Computed values

crystal  space group  case  method  remark  result  experimental value
strontium hafnate  #63  -  r²SCAN  -  lowest optical phonon at the zone centre (negative if imaginary) -76.85 cm⁻¹; mean electronic relative permittivity 4.081; long-wavelength refractive index (mean over directions) 2.020  -
C4SiTiV2  #156  +0.75% uniaxial strain parallel to [0001]  PBEsol  -  lowest optical phonon at the zone centre (negative if imaginary) 92.74 cm⁻¹  -
Ir2SiZn  #123  -  HISS+SOC  -  volume 13.1 Å³/atom  -
HgZnS2  R3m  -  PBEsol  -  volume 22.1 Å³/atom  -
AlAsIn3N2P  #1  -3% uniaxial strain parallel to [001]  M08-SO  -  calculated band gap 2.88 eV  -
Ag2BaGeSSe3  #1  -2% uniaxial strain parallel to [100]  GW (G0W0 from r2SCAN)  -  calculated smallest direct gap 1.574 eV  -
PtWZr6  #139  -1.6% uniaxial strain parallel to [110]  PET-MAD-S 1.6 (machine-learned potential)  -  energy relative to the unstrained cell 1.726 meV/atom; uniaxial stress, positive in tension -1.678 GPa  -
BiNa2Se2Te2Y  #10  -  LDA  -  calculated band gap 1.54 eV  -
BaCdCl6Sr  #44  -  r²SCAN  -  formation energy -2.29 eV/atom  -
Ba2Ga3Si  #191  -  LDA  -  density of states within about 0.4 eV of the Fermi level 0.485 states/eV per atom  -
Hf2MgO5  #63  -  PET-OMat-S+D3(BJ) (machine-learned potential)  without LO-TO splitting  highest zone-center phonon frequency 740 cm-1  -
CrF6Mg  #148  -  PBEsol  -  lattice constant c 13.18 Å; density 3.120 g/cm³; mean distance to the nearest neighbour 1.842 Å  a = 5.091, c = 13.143 Å (diffraction)
CaP2Zr  #166  -  HSE06  doubtful: it includes the strain energy of another functional's geometry  formation energy -1.40 eV/atom  -
Ge3Si2Zr  #156  -  PET-OMAD-S (machine-learned potential)  -  lowest optical phonon at the zone centre (negative if imaginary) -35.70 cm⁻¹  -
CdNiC2O6  R-3  +1% biaxial strain in the (0001) plane  HSE06  -  volume 10.3 Å³/atom  -
O8TiV4  #12  same cell size and shape as Al4TiO8  HSE06  -  calculated band gap 1.78 eV  -
MgPdRhZn  #216  -  r²SCAN  -  volume 14.2 Å³/atom  -
CsGaTe2  C2/c  -  r²SCAN  -  static dielectric constant 9.3  -
YBiOS2  Ima2  -  mBEEF  -  formation energy -1.73 eV/atom  -
SSb2SeTe  #10  -  optB86b-vdW  doubtful: it includes the strain energy of another functional's geometry  formation energy -0.27 eV/atom  -
B4Fe6MnPd  #38  -  LDA  -  density of states within about 0.4 eV of the Fermi level 0.937 states/eV per atom; spin polarisation near the Fermi level -11.35 %; largest spin moment on one atom 1.974 μB  -
MoO12Y6  #148  shear strain of +4.5% between the [11-20] and [1-100] directions  r²SCAN  -  calculated smallest direct gap 2.682 eV  -
1T-hafnium disulfide  #164  -  QSGW  -  calculated band gap 2.25 eV  band gap 2.0 eV (1T layered)
L12 titanium trialuminide  -  shear strain of +3% between the [110] and [001] directions  HSE06  -  calculated band gap 0.00 eV  unstrained TiAl3 (phase not stated): band gap 0 eV (metallic, no gap)